TiIrCoGe (I-4m2), +1% uniaxial strain along [001]
functional: r2SCAN+rVV10
volume: 13.2 Å³/atom

Ni3O6Pt (R3, no. 146), (0001) plane strained biaxially by +3%
functional: MACE-MPA-0 (machine-learned potential)
volume: 10.6 Å³/atom

In4N2PAs (I-4), +1.5% biaxial strain in the (001) plane
functional: r²SCAN
volume: 20.8 Å³/atom

Ge4Mo3Si2 (C222, no. 21)
functional: AM05
volume: 14.2 Å³/atom

Au2BiGe2Sb (Pm, no. 6)
functional: r²SCAN
volume: 22.7 Å³/atom

Be2O4Pd (Cmmm, no. 65)
functional: GGA-PBEsol
volume: 8.4 Å³/atom

BaNi2O7Si2 (I4/mmm, no. 139)
functional: r2SCAN+rVV10
remark: not the ground state
volume: 9.8 Å³/atom

AgAu3Li4S4 (C2/m, no. 12)
functional: SevenNet-l3i5 (machine-learned potential)
volume: 19.8 Å³/atom

monoclinic wolframite NbO4Sc
functional: SevenNet-l3i5 (machine-learned potential)
volume: 12.1 Å³/atom

AsCdPSn (I2_12_12_1, no. 24)
functional: PBEsol+D3(BJ)
volume: 26.1 Å³/atom

La6Al2O (Fm-3m), +1.5% uniaxial strain along [110]
functional: HSE
volume: 29.4 Å³/atom

BiOS (I4/mmm, no. 139)
functional: r²SCAN
volume: 18.9 Å³/atom

Al3Ti (Pm-3m, no. 221), pressure: 12 GPa
functional: HSE
volume: 14.2 Å³/atom

Ta2Se3 (P21/m)
functional: r2SCAN+SOC
volume: 20.4 Å³/atom

zincblende HgSe
functional: MS-PBEl
volume: 29.9 Å³/atom
expt.: volume = 27.98 Å³/atom (diffraction)

alpha-GaN, (10-10) plane strained biaxially by -1%
functional: PET-OMat-S (machine-learned potential)
volume: 11.6 Å³/atom
expt.: unstrained GaN (P63mc): volume = 11.52 Å³/atom (diffraction)

ZnAlSbTe (R3m), -2% uniaxial strain along [1-100]
functional: r²SCAN
volume: 28.8 Å³/atom

Cu3Ti-type Cu3Sn, (001) plane strained biaxially by +1.6%
functional: GGA-PBEsol
volume: 14.0 Å³/atom
expt.: unstrained Cu3Sn (Pmmn): volume = 14.05 Å³/atom (diffraction)

Al2Mg6Sr (P4/mmm, no. 123)
functional: AM05
volume: 24.1 Å³/atom

SrZrP2O8 (P-3m1)
functional: GGA-PBEsol
volume: 14.0 Å³/atom

KNa4CuO2Se (P4/mmm), -1.5% uniaxial strain along [001]
functional: r²SCAN
volume: 20.5 Å³/atom

PSeTi (Immm, no. 71)
functional: GGA-PBEsol
volume: 16.0 Å³/atom

CuAu-ordered AlCuSe2
functional: LDA
volume: 20.0 Å³/atom
expt.: AlCuSe2 (I-42d): volume = 21.54 Å³/atom (diffraction)

WMoIrRh (Pmmm)
functional: LDA
volume: 14.3 Å³/atom

As4Ge3 (P-43m, no. 215)
functional: r²SCAN
volume: 23.3 Å³/atom

CdIn2Pt9 (P-3m1, no. 164)
functional: r²SCAN
volume: 16.1 Å³/atom

GaMgP (P4/nmm, no. 129)
functional: r²SCAN
volume: 19.4 Å³/atom

Ba3Sr (Cmmm)
functional: MS1
volume: 63.8 Å³/atom

O5V2 (P-1, no. 2), pressure: 3 GPa
functional: LDA
volume: 11.3 Å³/atom
expt.: O5V2 (Pmmn) at ambient pressure: volume = 12.91 Å³/atom (diffraction)

β-B2Mo (R-3m, no. 166)
functional: HSE12s
volume: 8.9 Å³/atom
expt.: B2Mo (P6/mmm): volume = 8.27 Å³/atom (diffraction)

Ca4Pt (P2/m, no. 10)
functional: GGA-PBEsol
volume: 35.3 Å³/atom

AsBiSeTe2 (R-3m, no. 166)
functional: rVV10
volume: 30.8 Å³/atom